Computed values

[DFT (PBEsol)] rhombohedral MgHgS2 in R3m: softest optical mode frequency at q = 0 (negative if unstable) = 43.13 1/cm
[DFT (PBEsol)] Cs4Pd2Te3Se in Cmc21, Cm order with 50% unlike pairs: aggregate compressional wave velocity VP = 2.363 km/s, polycrystalline transverse sound velocity = 1.018 km/s, θD^el = 104.4 K
[hybrid DFT (HSE06)] Sc2O3 in Pbca, +1.2% biaxial strain in the (100) plane: atomic volume = 12 A^3/atom [expt.: unstrained Sc2O3 (Ia-3): volume 11.89 Å³/atom (296 K, diffraction)]
[hybrid DFT (HSE06)] orthorhombic Mo13Nb3 in Amm2, 5 GPa: atomic volume = 16 A^3/atom